Calculated properties

Q: What does LDA give for TlPbGaF$_{6}$ (space group No. 143) (remark: doubtful: it relaxed to a cell whose proportions differ from the given one's by over 8%)?
A: The V/N is 13.9 Å3/atom.

Task: estimate the HSE06+D3(BJ) result for H$_{2}$SeCl (space group No. 1) (P = 2 GPa).
Answer: V/N 16.4 Å3/atom

Task: estimate the MACE-MPA-0 (machine-learned potential) result for NaLiH$_{4}$O$_{2}$BrI (space group No. 6).
Answer: V/N 16.7 Å3/atom

Q: What does r²SCAN give for ordered W$_{0.375}$Mo$_{0.625}$ (space group No. 5)?
A: The V/N is 15.7 Å3/atom.

Task: estimate the MACE-MPA-0 (machine-learned potential) result for SnGe2STe2 (space group Cm).
Answer: V/N 27.8 Å3/atom

Task: estimate the r2SCAN+SOC result for SrPb$_{5}$Te$_{6}$ (space group No. 12).
Answer: V/N 35.4 Å3/atom

Task: estimate the PET-MAD-S 1.6 (machine-learned potential) result for In$_{2}$Ga$_{3}$Al$_{2}$As$_{7}$ (space group No. 160).
Answer: V/N 24.4 Å3/atom

Task: estimate the PET-OMat-S (machine-learned potential) result for Ga4Al2N4SbP (space group Cm) (-1.5% biaxial strain in the (100) plane).
Answer: V/N 14.7 Å3/atom

Q: What does r2SCAN+D3(BJ) give for BeCdSn$_{2}$SbAs$_{3}$ (space group No. 8)?
A: The V/N is 26.1 Å3/atom.

Q: What does r²SCAN give for Mg$_{3}$ZrTi$_{2}$N$_{6}$ (space group No. 12)?
A: The V/N is 10.4 Å3/atom.

Q: What does HSE12 give for hexagonal diamond Si (space group No. 194) (uniaxial strain ε = +0.5% along [0001])?
A: The V/N is 20.0 Å3/atom.
When unstrained Si (Fd-3m) is measured, the volume is 20.02 Å³/atom (diffraction).

Task: estimate the PET-OMAD-S (machine-learned potential) result for orthorhombic LaYO$_{3}$ (space group No. 62).
Answer: V/N 15.2 Å3/atom

Task: estimate the mBEEF result for Rb$_{2}$TeO$_{4}$ (space group No. 139).
Answer: V/N 16.5 Å3/atom

Task: estimate the vdW-DF-cx result for KRbF4 (space group Cmmm).
Answer: V/N 17.7 Å3/atom

Q: What does PET-OMat-S (machine-learned potential) give for NaCdP (space group No. 187)?
A: The V/N is 25.3 Å3/atom.

Q: What does optPBE-vdW give for tetragonal SrCuO$_{2}$?
A: The V/N is 13.7 Å3/atom.

Task: estimate the rev-vdW-DF2 result for hexagonal ZnTe (space group No. 186) (+1.2% equibiaxial strain in (10-10)).
Answer: V/N 30.0 Å3/atom
Experimentally, unstrained ZnTe (P63mc) has a volume of 27.59 Å³/atom (diffraction).

Task: estimate the vdW-DF-cx result for ScInAl2N4 (space group P-4m2) (+2.4% biaxial strain in the (001) plane).
Answer: V/N 12.9 Å3/atom

Q: What does r2SCAN+D3(BJ) give for ZnIn3PTe4 (space group P1)?
A: The V/N is 31.5 Å3/atom.

Q: What does MS-B86bl give for Sr2PbO4 (space group P21/m)?
A: The V/N is 19.7 Å3/atom.
In experiments on Sr2PbO4 (Pbam), the volume is 15.47 Å³/atom (diffraction).

Task: estimate the LDA result for Mg3Hg2ZnSe6 (space group P3m1).
Answer: V/N 26.3 Å3/atom

Q: What does r2SCAN+rVV10 give for VCu$_{7}$ (space group No. 225)?
A: The V/N is 11.9 Å3/atom.

Task: estimate the PET-OMat-S+D3(BJ) (machine-learned potential) result for C$_{2}$H$_{6}$Zn (space group No. 14) (P = 2 GPa).
Answer: V/N 8.3 Å3/atom

Q: What does PET-OMAD-S (machine-learned potential) give for wurtzite ZnO (space group No. 186)?
A: The V/N is 11.8 Å3/atom.
Experimentally, it has a volume of 11.90 Å³/atom (293 K, diffraction).